{"compound": "indium monosulfide", "system": "nanosheet, two layers, parallel, S over S", "method": "PBE+D3(BJ)", "theoretical bandgap energy [eV]": 1.57}
{"compound": "TiGeO4", "space_group": "I-4m2", "system": "1 + 1 superlattice", "method": "GW (G0W0 from PBEsol)", "theoretical bandgap energy [eV]": 4.41}
{"compound": "tetragonal MgZnCd2O4", "space_group": "P-4m2, #115", "system": "2 + 2 superlattice", "method": "PBE", "theoretical bandgap energy [eV]": 0.36}
{"compound": "tin(IV) sulfide", "system": "nanosheet, two layers, turned 180°, S over Sn", "method": "HSE06", "theoretical bandgap energy [eV]": 2.28}
{"compound": "BiSbTe3", "system": "sheet", "method": "HSE06", "theoretical bandgap energy [eV]": 1.21}
{"compound": "In2AlGaN4", "space_group": "Pm", "system": "2 + 2 superlattice", "method": "rSCAN", "theoretical bandgap energy [eV]": 1.24}
{"compound": "tetragonal NaAgSe", "space_group": "P4/nmm, #129", "method": "PBE", "remark": "doubtful: so small a gap may close between the k-points", "theoretical bandgap energy [eV]": 0.04}
{"compound": "Cs2SnCdI6", "space_group": "P4/m", "method": "mBJ", "theoretical bandgap energy [eV]": 1.32}
{"compound": "CdZn3S2Te2", "space_group": "P3m1", "method": "B3LYP", "theoretical bandgap energy [eV]": 0.84}
{"compound": "hexagonal WMoS4", "space_group": "P-6m2, #187", "method": "PBE+D3(BJ)", "theoretical bandgap energy [eV]": 0.81, "lab value": "WMoS4 (alloy, P63/mmc): band gap 1.4 eV (photoluminescence at ambient conditions)"}
{"compound": "CrPCl", "system": "nanosheet, two layers, turned 180°, P over Cr", "method": "vdW-DF-C09", "theoretical bandgap energy [eV]": 0.00}
{"compound": "hexagonal KSnP", "space_group": "P6_3mc, #186", "method": "HSE06", "theoretical bandgap energy [eV]": 1.46}
{"compound": "trigonal SrMg2Bi2", "space_group": "P-3m1, #164", "method": "LDA", "theoretical bandgap energy [eV]": 0.36}
{"compound": "1T-hafnium disulphide", "method": "HSE06@PBE", "theoretical bandgap energy [eV]": 1.73, "lab value": "band gap 2.01 eV (CdI2-type layered hexagonal, single crystal, 300 K, optical absorption)"}
{"compound": "BTaO4", "space_group": "I41/amd", "method": "PBE0@PBE", "theoretical bandgap energy [eV]": 6.29}
{"compound": "CoNiSi2Ge2", "space_group": "P4/mmm", "system": "2 + 2 superlattice", "method": "r²SCAN", "theoretical bandgap energy [eV]": 0.00}
{"compound": "calcium chloride", "system": "nanosheet, two layers, turned 180°, Cl over Cl", "method": "r2SCAN+D3(BJ)", "theoretical bandgap energy [eV]": 6.18}
{"compound": "tetragonal Ba2F2BrCl", "space_group": "P4mm, #99", "system": "1 + 1 superlattice", "method": "PBEsol", "theoretical bandgap energy [eV]": 4.93}
{"compound": "hexagonal WMoN2", "space_group": "P6_3/mmc, #194", "method": "PBEsol", "theoretical bandgap energy [eV]": 0.00}
{"compound": "SnSSe", "system": "nanosheet, two layers, turned 180°, Se over S", "method": "HSEsol", "theoretical bandgap energy [eV]": 1.24}
{"compound": "trigonal CoNiCu", "space_group": "P3m1, #156", "method": "PBEsol", "theoretical bandgap energy [eV]": 0.00}
{"compound": "monoclinic Pb3CdTe2Se2", "space_group": "Cm, #8", "system": "1 + 1 superlattice", "method": "PBEsol", "theoretical bandgap energy [eV]": 0.47}
{"compound": "ZrAlFe4", "space_group": "F-43m", "system": "1 + 1 superlattice", "method": "LDA (VWN)", "theoretical bandgap energy [eV]": 0.00}
{"compound": "molybdenum ditelluride", "system": "nanosheet, two layers, turned 180°, Te over Mo", "method": "optB88-vdW", "theoretical bandgap energy [eV]": 0.97}
{"compound": "vacancy-ordered double perovskite cesium tin(IV) chloride", "method": "GW (G0W0 from PBE)", "theoretical bandgap energy [eV]": 5.15, "lab value": "band gap 3.9 eV (vacancy-ordered double perovskite)"}
{"compound": "trigonal Cd2STe", "space_group": "P3m1, #156", "method": "mBJ", "theoretical bandgap energy [eV]": 1.27}
{"compound": "InGaTe2", "system": "nanosheet, two layers, parallel, Te over a hollow", "method": "HSEsol", "theoretical bandgap energy [eV]": 1.45}
{"compound": "Al2MnNi", "space_group": "P4/mmm", "method": "PBE", "theoretical bandgap energy [eV]": 0.00}
{"compound": "WSeTe", "system": "nanosheet, two layers, parallel, Te over Se", "method": "HSE06@PBE", "theoretical bandgap energy [eV]": 1.34}
{"compound": "lead(II) selenide", "system": "nanosheet, two layers, parallel, Pb over a hollow", "method": "rVV10", "remark": "doubtful: the gap is so narrow that the bands may be crossed or inverted", "theoretical bandgap energy [eV]": 0.11}
{"compound": "C15 SrPt2", "method": "WC", "theoretical bandgap energy [eV]": 0.00, "lab value": "band gap 0 eV (C15, a metal, no gap)"}
{"compound": "trigonal AlGaSb2", "space_group": "P3m1, #156", "method": "rSCAN", "theoretical bandgap energy [eV]": 0.53}